DFT results

At the DFT (LDA) level, B2PAs in P-4m2 (12 GPa) shows a lowest optical phonon at the zone centre (negative if imaginary) of 247.1 cm⁻¹.

At the rev-vdW-DF2 level, PdCuAl2 in P4/mmm (lattice fixed to that of PdCuZn2) (remark: without LO-TO splitting) shows a highest zone-center phonon frequency of 340 cm-1.

According to DFT-r2SCAN, ScRhNiCd in F-43m (remark: without LO-TO splitting) has a highest zone-center phonon frequency of 225 cm-1.

At the mBEEF level, ScKTe2 in R3m shows a formation energy of -1.33 eV/atom.

According to DFT-r2SCAN, Sn2Ge3S2Te3 in Cm (remark: doubtful) has a hole mass (harmonic mean over directions) of 0.321 m_e.

According to DFT-r2SCAN, cubic CdO2 in Pa-3 (biaxially strained by -3.6% in the (110) plane, cell otherwise fixed) (remark: without LO-TO splitting) has a highest zone-center phonon frequency of 919 cm-1.

At the DFT-PBEsol level, Cd4MgSe5 in R-3m (on the lattice of Ca4MgSe5) shows a calculated band gap of 0.00 eV.

According to r2SCAN+D3(BJ)-ATM, K3Ta2NbO9 in P-3m1 (remark: without LO-TO splitting) has a highest zone-center phonon frequency of 911 cm-1.

At the DFT-PBEsol level, Ca2Pd4SiGeSb2 in Amm2 shows a density of 7.087 g/cm³, a mean distance to the nearest neighbour of 2.620 Å, a lattice constant a of 6.247 Å, a lattice constant b of 6.133 Å, a lattice constant c of 10.40 Å and a mean distance from the Sb site to its 5 nearest neighbours of 2.644 Å.

According to DFT-r2SCAN, Mg2Cd2BeSe5 in Imm2 (remark: without LO-TO splitting) has a highest zone-center phonon frequency of 470 cm-1.

According to PET-OMat-S (machine-learned potential), Al2S2Se in I41md has a bulk modulus of 28 GPa.

At the PET-OMAD-S (machine-learned potential) level, Hf4AuGeC2 in P-6m2 shows an elastic constant C44 of 71.12 GPa, a Poisson's ratio (Hill average) of 0.290, a longitudinal speed of sound in a polycrystal of 4.400 km/s, a transverse speed of sound in a polycrystal of 2.392 km/s and an elastic Debye temperature of 316.6 K.

At the MEAM (force field) level, Mn in R-3m (remark: without LO-TO splitting) shows a highest zone-center phonon frequency of 212 cm-1.

At the DFT-PBEsol level, CaSn2O5 in C2/c shows a volume of 14.0 Å³/atom.

According to r2SCAN+SOC, VNbN2 in Pmm2 has a formation energy of -1.27 eV/atom.

In experiments on unstrained Ti (P63/mmc), the volume is 17.66 Å³/atom (diffraction). At the PET-MAD-S 1.6 (machine-learned potential) level, ω-Ti (uniaxially strained by +1.5% along [0001]) shows a volume of 17.3 Å³/atom.